{"compound": "2H-S2W", "space_group": "P6_3/mmc", "system": "(0001) plane strained biaxially by -1.5%", "method": "r²SCAN+rVV10", "cell volume per atom [Å^3/atom]": 17.7, "experiment": "unstrained S2W (P63/mmc): volume = 17.68 Å³/atom (diffraction)"}
{"compound": "orthorhombic Ca2Ir2O5", "space_group": "Pbam", "method": "r²SCAN", "cell volume per atom [Å^3/atom]": 11.6}
{"compound": "hexagonal AlInS3", "space_group": "P6_3/mmc", "method": "GGA-PBEsol", "cell volume per atom [Å^3/atom]": 20.4}
{"compound": "monoclinic ordered Zr0.5Ti0.5GeSi", "space_group": "C2", "system": "(001) plane strained biaxially by +2%", "method": "r²SCAN", "cell volume per atom [Å^3/atom]": 16.7}
{"compound": "K6HgTe4", "space_group": "P63mc", "method": "GGA-PBE", "cell volume per atom [Å^3/atom]": 41.8}
{"compound": "orthorhombic As3Co3Y", "space_group": "Ama2", "method": "GGA-PBE", "cell volume per atom [Å^3/atom]": 16.9}
{"compound": "high tridymite (O2Si)", "system": "(0001) plane strained biaxially by -1.2%", "method": "Vashishta (force field)", "cell volume per atom [Å^3/atom]": 16.8, "experiment": "unstrained O2Si (P63/mmc): volume = 15.23 Å³/atom (diffraction)"}
{"compound": "orthorhombic PdSi2Ti", "space_group": "Pmc2_1", "system": "uniaxial strain ∥ [001]: -1.2%", "method": "GGA-PBE", "cell volume per atom [Å^3/atom]": 14.9}